First-principles data

formula, space group, system, theory, remark, result, experiment
Cs₆ZnSnTe₆, #8, -, PBEsol, doubtful, effective mass of electrons 0.52 m_0, -
Pb2ZnTe3, I4/mmm, at 2 GPa, TPSS, doubtful, electronic density of states near the Fermi level (within about 0.2 eV) 0.075 states/eV per atom, -
In₂GaSb₂As, #44, -, PET-MAD-S 1.6 (machine-learned potential), -, ΔHf -0.25 eV atom⁻¹, -
Co6Pd, C2/m, -, PBEsol, -, shortest Pd–neighbor distance in the first coordination shell 2.515 Å; distance from Pd to its farthest first-shell neighbor 2.549 Å, -
BaPbHf2O6, P4/mmm, +2.25% biaxial strain in the (110) plane, MACE-MPA-0 (machine-learned potential), -, volume per atom 15.0 Å^3/atom, -
TaW₂, #69, -1.2% biaxial strain in the (001) plane, MACE-MPA-0 (machine-learned potential), -, volume per atom 16.6 Å^3/atom, -
MnFePt₂, #119, -, PET-OMat-S (machine-learned potential), not the ground state, bulk modulus K 298 GPa, -
InTe, C2/m, -, PBE+D3, doubtful: it relaxed to a cell whose proportions differ from the given one's by over 8%, bulk modulus K 24 GPa, InTe (I4/mcm): bulk modulus = 28.7 GPa (high-pressure diffraction)
indium, #221, -, PBE, doubtful, volume per atom 29.0 Å^3/atom, In (I4/mmm): volume = 26.14 Å³/atom (diffraction)
cooperite (platinum(II) sulfide), -, +1.5% biaxial strain in the (100) plane, PBEsol, -, wavenumber of the lowest-lying optical phonon at the Brillouin zone centre (negative if imaginary) 104.7 1/cm, -
Cs4CdPb3Br12, Im-3m, +1.2% biaxial strain in the (001) plane, PBEsol, -, volume per atom 39.3 Å^3/atom, -
Ni₂OTe, #11, -, LAK, -, electronic density of states near the Fermi level (within about 0.2 eV) 0.401 states/eV per atom; spin polarization P close to the Fermi level 56.83 %; maximum local spin moment 1.306 μ_B, -
sphalerite-type cadmium selenide, -, -, rSCAN, without LO-TO splitting, highest-frequency Γ mode without LO–TO splitting 163 1/cm, "zone-centre TO phonon = 169 cm⁻¹ (zincblende, 300 K)"
NaLaHf₂O₆, #38, -, PBEsol, -, calculated smallest direct gap 4.031 eV, -
NiAuIn, #156, -, LAK, doubtful: it includes the strain energy of another functional's geometry, ΔHf 0.06 eV atom⁻¹, -
MgZn₂SSe₂, #164, -, PET-OMat-S (machine-learned potential), -, ΔHf -0.68 eV atom⁻¹, -